compound, symmetry, functional, remark, result, experiment
rhombohedral Ni5O8, "R-3m, No. 166", PBE+U, -, "largest local moment 1.71 Bohr magnetons; saturation magnetic polarisation Js 0.00 T; lowest energy among non-FM spin configurations, referenced to FM -74 meV per magnetic atom", -
tetragonal Cs2NiAs2, "I4/mmm, No. 139", r2SCAN, the magnetic order is undecided, "largest local moment 0.26 Bohr magnetons; saturation magnetic polarisation Js 0.00 T; unsigned degree of spin polarisation at EF 0.0 %; lowest energy among non-FM spin configurations, referenced to FM -3 meV per magnetic atom", -
Ti2VCl6, C2/m, r2SCAN+U+rVV10, -, "largest local moment 2.48 Bohr magnetons; saturation magnetic polarisation Js 0.00 T; lowest energy among non-FM spin configurations, referenced to FM -33 meV per magnetic atom", -
monoclinic chromium(III) vanadate, "C2, No. 5", r2SCAN+U, -, "largest local moment 2.39 Bohr magnetons; saturation magnetic polarisation Js 0.00 T; lowest energy among non-FM spin configurations, referenced to FM -10 meV per magnetic atom", "CrVO4 (Cmcm): ordered moment = 2.1 μB (powder, for Cr, 4.2 K, low-resolution neutron diffraction)"